YbHg (Pm-3m): calculated and measured properties

### Volume
| source | value | notes |
|---|---|---|
| measured | 26.05 Å³/atom | diffraction |
| measured | 25.97 Å³/atom | diffraction |
| PBEsol | 24.62 Å³/atom | calculated |
| PET-OMat-S (machine-learned potential) | 24.47 Å³/atom | calculated |
| r2SCAN | 25.33 Å³/atom | calculated |

### Lattice constant a
| source | value | notes |
|---|---|---|
| measured | 3.731 Å | diffraction |
| PBEsol | 3.664 Å | calculated |
| r2SCAN | 3.702 Å | calculated |